{"formula": "AlRhPdZn", "sg": "F-43m, no. 216", "xc": "DFT (PBEsol)", "volume [Å³/atom]": 13.4}
{"formula": "KLa2TaS4O2", "sg": "P-1", "xc": "BLYP", "volume [Å³/atom]": 24.6}
{"formula": "KSiH3", "sg": "P21/m, no. 11", "xc": "WC", "volume [Å³/atom]": 15.0, "measured": "KSiH3 (Pnma): volume 16.26 Å³/atom (diffraction)"}
{"formula": "CsRbCa2Sb2", "sg": "P4mm", "xc": "MACE-MPA-0 (machine-learned potential)", "volume [Å³/atom]": 41.7}
{"formula": "C2SiGe3", "sg": "Cm, no. 8", "xc": "PET-OMAD-S (machine-learned potential)", "volume [Å³/atom]": 14.5}
{"formula": "CaNiCu", "sg": "Imma", "xc": "DFT (PBEsol)", "volume [Å³/atom]": 15.5}
{"formula": "NbPdGe", "sg": "P-6m2, no. 187", "xc": "r2SCAN meta-GGA", "volume [Å³/atom]": 15.8}
{"formula": "GeSiO3", "sg": "R-3, no. 148", "xc": "HSE06 hybrid DFT", "volume [Å³/atom]": 13.5}